With PBE, we obtain for NaTaS3 (space group R3c) (remark: doubtful: the cell is unstable against strain in DFT) an elastic constant C11 of 91.44 GPa, an elastic constant C12 of 49.95 GPa, an elastic constant C13 of 33.52 GPa, an elastic constant C33 of 66.64 GPa and an elastic constant C44 of -0.76 GPa.
Calculations on AgInCr2O8 (space group I-4) with PBE (remark: doubtful) yield an electron effective mass of 1.02 m_e.
With PBE, we obtain for Mn$_3$Ni$_6$InGa$_2$ (space group P$\bar{3}$m1, trigonal) (+2.4% biaxial strain in the (0001) plane) a lattice constant a of 4.254 Å, a lattice constant c of 10.12 Å, a density of 8.075 g/cm³, a mean distance to the nearest neighbour of 2.470 Å, a shortest distance from Mn to its first shell of neighbours of 2.439 Å and a longest distance from Mn to its first shell of neighbours of 3.002 Å.
With PBEsol, we obtain for chalcopyrite CuAlTe$_2$ (+1.2% uniaxial strain along [110]) an energy relative to the unstrained cell of 0.769 meV/atom and a uniaxial stress, positive in tension of 0.771 GPa.
With PBEsol, we obtain for Ti$_2$MoRu (space group P4/mmm, tetragonal) a density of states within about 0.2 eV of the Fermi level of 0.733 states/eV per atom, a mean Fermi velocity of 5.265 10⁵ m/s, a Drude plasma energy (mean over directions) of 6.768 eV, a Drude plasma energy (in the basal plane) of 6.951 eV, a Drude plasma energy (along c) of 6.386 eV and a resistivity times mean free path, ρλ (mean over directions) of 6.748 10⁻¹⁶ Ω m².
With LDA, we obtain for HfSi3C2Ge2 (space group P3m1) (remark: doubtful: it includes the strain energy of another functional's geometry) a formation energy of 0.14 eV/atom.
Calculations on BaCoFeAs$_2$ (space group I$\bar{4}$m2, tetragonal) (+1% biaxial strain in the (001) plane) with MACE-MPA-0 (machine-learned potential) yield a volume of 19.9 Å³/atom.
With vdW-DF-cx, we obtain for TiCrN$_2$ (space group P3m1, trigonal) (+1.5% uniaxial strain along [0001]) a density of states within about 0.2 eV of the Fermi level of 0.663 states/eV per atom, a mean Fermi velocity of 3.331 10⁵ m/s, a spin polarisation near the Fermi level of -17.47 % and a largest spin moment on one atom of 2.077 μB.
Calculations on Hf$_2$NbTiO$_8$ (space group P$\bar{4}$2m, tetragonal) (+0.8% uniaxial strain along [001]) with PBE yield a largest spin moment on one atom of 0.730 μB, an energy relative to the unstrained cell of 0.716 meV/atom and a uniaxial stress, positive in tension of 2.998 GPa.
As measured, ScAg (Pm-3m) has a volume of 19.86 Å³/atom (diffraction). With LAK, we obtain for ScAg (space group P4/nmm) a volume of 21.7 Å³/atom.
In the lab, Sr3P2O8 (R-3m) shows a volume of 12.76 Å³/atom (300 K, diffraction). Calculations on palmierite-type Sr$_3$P$_2$O$_8$ with r²SCAN yield a volume of 12.8 Å³/atom.
Calculations on CuPt-ordered Ga$_{0.5}$Al$_{0.5}$As (+0.75% uniaxial strain along [0001]) with r²SCAN (remark: without LO-TO splitting) yield a highest zone-center phonon of 360 cm-1.
Calculations on ordered WGe$_{0.5}$Si$_{0.5}$O$_4$ (space group Imm2, orthorhombic) with revTPSS yield a formation energy of -1.83 eV/atom.
With PBE, we obtain for Mn$_2$AuAl (space group Pmmm, orthorhombic) (-1.5% biaxial strain in the (001) plane) a density of states within about 0.2 eV of the Fermi level of 0.767 states/eV per atom, a mean Fermi velocity of 3.119 10⁵ m/s, a spin polarisation near the Fermi level of -51.32 % and a largest spin moment on one atom of 3.193 μB.
With PBE+rVV10L, we obtain for a sheet of SnZrTiS6 an electron affinity of 5.90 eV.
With PBEsol, we obtain for 2H-AlP (at 8 GPa) a change in volume of -7.546 %.
Calculations on TlFeO3 (space group R-3c) (AFM, alternating (0001) planes) with rVV10 yield a magnetic moment of 0.00 μB/atom.
When InN (P63mc) is measured, the Debye temperature is 660 K (calorimetric, fit over narrow temperature range, heat capacity Debye fit). With PW91, we obtain for rock-salt InN a longitudinal speed of sound in a polycrystal of 5.899 km/s, a transverse speed of sound in a polycrystal of 3.375 km/s and an elastic Debye temperature of 474.2 K.
Experimentally, unstrained GaAs0.5Sb0.5 (alloy, F-43m) has a band gap of 0.81 eV. Calculations on CuAu-I-type GaAs$_{0.5}$Sb$_{0.5}$ (+0.5% uniaxial strain along [001]) with PBE yield a calculated band gap of 0.00 eV.
When CuAlO2 (R-3m) is measured, the volume is 10.04 Å³/atom (diffraction). With MACE-MPA-0 (machine-learned potential), we obtain for CuAlO$_2$ (space group P3m1, trigonal) a volume of 11.7 Å³/atom.
With EAM (force field), we obtain for Mg$_3$PdCu$_8$ (space group P$\bar{4}$m2, tetragonal) (+4.5% shear strain between [100] and [001]) an energy relative to the unstrained cell of 4.211 meV/atom and a shear stress of 2.034 GPa.
Calculations on ordered Sc$_{0.75}$Al$_{0.25}$N (space group P$\bar{4}$3m, cubic) (+1.5% uniaxial strain along [110], other dimensions held) with SevenNet-0+D3(BJ) (machine-learned potential) yield an energy relative to the unstrained cell of 2.183 meV/atom and a uniaxial stress, positive in tension of 3.485 GPa.
As measured, InGaO3 (β-Ga2O3 type, C2/m) has a band gap of 3.3 eV (approximate). With HSE06@PBE, we obtain for InGaO$_3$ (space group R3m, rhombohedral) a calculated band gap of 3.00 eV.
Calculations on NbMoS$_3$ (space group P2$_1$/m, monoclinic) with GFN1-xTB (tight binding) yield a density of states within about 0.2 eV of the Fermi level of 0.409 states/eV per atom.
Calculations on a freestanding sheet of HfNBr with PBEsol yield an electron affinity of 4.06 eV.
Calculations on ordered Hf$_{0.5}$Zr$_{0.5}$GeO$_4$ (space group I$\bar{4}$, tetragonal) with r²SCAN yield an electron effective mass of 1.04 m_e.
Calculations on AgScGe$_2$O$_6$ (space group R$\bar{3}$, rhombohedral) with PBEsol yield a formation energy of -1.84 eV/atom.
When LuMn6Sn6 (P6/mmm) is measured, a = 5.507, c = 8.994 Å. With PBE, we obtain for kagome LuMn6Sn6 (space group P6/mmm) a lattice constant a of 5.430 Å, a lattice constant c of 8.942 Å, a density of 8.850 g/cm³, a mean distance to the nearest neighbour of 2.755 Å, a shortest distance from Lu to its first shell of neighbours of 2.970 Å and a longest distance from Lu to its first shell of neighbours of 3.505 Å.
Experimentally, unstrained SiC (α, wurtzite, P63mc) has an electron mass of 0.6 m_e. With PBEsol, we obtain for 21R-SiC (+1% biaxial strain in the (0001) plane) an electron effective mass of 0.43 m_e.
With HSE06, we obtain for In5Ga3Te8 (space group C2) (+2.25% shear strain between [100] and [010]) a calculated smallest direct gap of 0.901 eV.
Calculations on PbCdSSe (space group P3m1, trigonal) (+1% uniaxial strain along [11-20], other dimensions held) with SCAN (remark: doubtful) yield an electron effective mass of 0.28 m_e.
With r2SCAN+rVV10, we obtain for 1T-NbSe$_2$ (remark: without LO-TO splitting) a highest zone-center phonon of 310 cm-1.